Computed values

Zr2S2SeTe in P3m1 by PBE+D3(BJ) -> volume 24.5 A^3/atom
RuIrCu6Al8 in Cmmm, -0.5% uniaxial strain along [100] by revPBE -> D(E) averaged from about 0.4 eV below to about 0.4 eV above E$_{F}$ 0.293 states/eV per atom, strain energy E$_{s}$ 0.086 meV per atom, uniaxial stress (+ tensile, − compressive) -0.506 GPa
rock-salt LaSe by rev-vdW-DF2 -> volume 28.4 A^3/atom [observed: volume = 27.65 Å³/atom (diffraction)]
Ti in Fm-3m by DFT (PBE) -> volume 17.3 A^3/atom [observed: Ti (P63/mmc): volume = 17.66 Å³/atom (diffraction)]
Hf$_{4}$C$_{3}$N in Cmmm, +1.5% uniaxial strain along [100] by DFT (PBEsol) -> unit-cell parameter a 6.575 Å, lattice parameter b 9.137 Å, cell parameter along the c axis 3.226 Å, mass per unit volume 13.09 g/cm3, mean distance to the closest neighbouring atom 2.284 Å, minimum first-shell coordination distance d$_{min}$ of Hf 2.284 Å
HgPb$_{5}$Se$_{5}$Te in P3m1 by DFT (PBEsol) -> D(E) averaged from about 0.4 eV below to about 0.4 eV above E$_{F}$ 0.077 states/eV per atom
InSc$_{2}$YN$_{4}$ in I4/mmm, +6.75% shear strain between [110] and [001] by AM05 -> lowest optical phonon frequency at Γ (imaginary shown as negative) 80.55 1/cm
VTiO$_{4}$ in Pmn2$_{1}$ by SCAN (remark: doubtful: it includes the strain energy of another functional's geometry) -> formation energy from the elements -3.03 eV per atom
BiSbO$_{4}$ in Cmmm by DFT (r2SCAN) (remark: without LO-TO splitting) -> highest Γ-point phonon frequency 716 1/cm [observed: BiSbO4 (C2/c): highest zone-centre phonon = 783 cm⁻¹ (powder, Raman)]
SnIn$_{2}$CdO$_{4}$ in P$\bar{3}$m1 by DFT-LDA (remark: doubtful) -> DOS(E$_{F}$) 0.246 states/eV per atom
Pb8Se7Te in C2/m, +1% biaxial strain in the (100) plane by DFT (r2SCAN) -> strain energy E$_{s}$ 1.286 meV per atom, average of the two in-plane principal stresses (tension taken as positive) 0.703 GPa
Al$_{5}$PtCo in Cm by MACE-MPA-0 (machine-learned potential) (remark: without LO-TO splitting) -> highest Γ-point phonon frequency 360 1/cm
MoZrTi$_{2}$C$_{4}$ in P2/m by DFT (PBE) -> volume 10.9 A^3/atom
PbHfBa$_{2}$O$_{6}$ in P4/mmm by DFT (PBE) -> volume 15.6 A^3/atom
gray selenium (Se), -1.5% uniaxial strain along [1-100] by PBE+D3(BJ) -> volume 24.2 A^3/atom [observed: unstrained Se (P3121): volume = 27.26 Å³/atom (diffraction)]
Zn$_{2}$Sn$_{3}$MgO$_{6}$ in P3m1 by r²SCAN+rVV10 -> effective mass of electrons 0.59 m_0
TaCr$_{3}$TlO$_{9}$ in P$\bar{6}$c2 by PBE+U -> calculated band gap on the k-point mesh, which may exceed the true gap (0 if below 0.1 eV) 1.27 eV
Cu$_{3}$SbS$_{4}$ in I$\bar{4}$3m, on the lattice of Na3SbS4 by AM05 -> calculated band gap E$_{g}$ 0.00 eV [observed: unstrained Cu3SbS4 (famatinite, I-42m): band gap = 0.74 eV (298 K)]
YSc2N3 in P4/mmm by hybrid DFT (HSE06) -> calculated minimum direct band gap 0.972 eV
GaAlPSb in Pmm2 by DFT (PBE) -> calculated minimum direct band gap 0.392 eV
TiMoSe$_{3}$Te in P2$_{1}$/m, -1% uniaxial strain along [100] by rev-vdW-DF2 -> volume 22.2 A^3/atom
ordered Ge$_{0.25}$Si$_{0.75}$O$_{2}$ in Immm, at 2 GPa by DFT (PBEsol) -> volume 8.2 A^3/atom
rock-salt LiCl, -2% biaxial strain in the (001) plane by PET-MAD-S 1.6 (machine-learned potential) -> volume 16.3 A^3/atom [observed: unstrained LiCl (Fm-3m): volume = 17.00 Å³/atom (diffraction)]
Ga$_{3}$Au in Pm$\bar{3}$n, at 5 GPa by SevenNet-l3i5 (machine-learned potential) -> volume 17.6 A^3/atom
GaSb in P4/mmm, at 3 GPa by DFT (PBEsol) -> lowest optical phonon frequency at Γ (imaginary shown as negative) 49.78 1/cm
BaBrI in F$\bar{4}$3m, at 4 GPa by hybrid DFT (HSE06) -> calculated band gap E$_{g}$ 5.01 eV [observed: BaBrI (Pnma) at ambient pressure: optical gap = 5.35 eV (exciton peak in VUV luminescence excitation spectrum)]
Ti$_{2}$PbCaO$_{5}$Te in Amm2 by DFT (PBE) -> formation energy from the elements -2.31 eV per atom
AsI$_{3}$, two-dimensional crystal by DFT (PBE) (remark: without LO-TO splitting) -> highest Γ-point phonon frequency 206 1/cm
VCu$_{3}$Se$_{2}$S$_{2}$ in Cmm2, +2.4% biaxial strain in the (010) plane by DFT (r2SCAN) -> volume 21.2 A^3/atom
AuLi in P63/mmc by DFT (PBE) -> volume 19.0 A^3/atom
CsLaCl4 in R-3m, at 3 GPa by DFT (PBEsol) -> unit-cell parameter a 4.899 Å, cell parameter along the c axis 25.55 Å, mass per unit volume 3.879 g/cm3, mean distance to the closest neighbouring atom 2.861 Å, minimum first-shell coordination distance d$_{min}$ of Cs 3.231 Å, maximum first-shell Cs–neighbour separation r$_{max}$ 3.528 Å
GeSi5N8 in Pm, -2% biaxial strain in the (001) plane by GFN1-xTB (tight binding) -> strain energy E$_{s}$ 9.487 meV per atom, average of the two in-plane principal stresses (tension taken as positive) -6.670 GPa